First-principles data

crystal & symmetry & case & method & result & experimental value \\
\hline
Mo5Ta3Si8 & #25 & - & PET-OMat-S (machine-learned potential) & volume 15.3 Å³/atom & - \\
Ga2TeSe & - & 2D form, +1% in-plane uniaxial strain perpendicular to the shortest lattice vector & GLLB-SC & theoretical band gap 2.10 eV & - \\
ZnBaSe2 & #156 & at 2 GPa & PBE & lattice constant a 4.346 Å; lattice constant c 7.914 Å; density 4.627 g/cm³; mean distance to the nearest neighbour 2.613 Å; shortest distance from Ba to its first shell of neighbours 2.985 Å; longest distance from Ba to its first shell of neighbours 3.174 Å & - \\
ZrSi (zirconium monosilicide) & #65 & - & LAK & volume 18.8 Å³/atom & ZrSi (Cmcm): volume 17.49 Å³/atom (diffraction) \\
Mn2O3 & Ia-3 & - & PBEsol & volume 10.3 Å³/atom & volume 10.43 Å³/atom (diffraction) \\
rock-salt sodium chloride & - & -1% uniaxial deformation along [001] & LDA & energy relative to the unstrained cell 0.468 meV/atom; uniaxial stress, positive in tension -0.738 GPa & - \\
W2MoO9 & Cmmm & - & HSE06@PBE & theoretical smallest direct gap 2.118 eV & - \\
rock-salt barium selenide & - & - & PET-OMAD-S (machine-learned potential) & volume 35.3 Å³/atom & volume 35.94 Å³/atom (diffraction) \\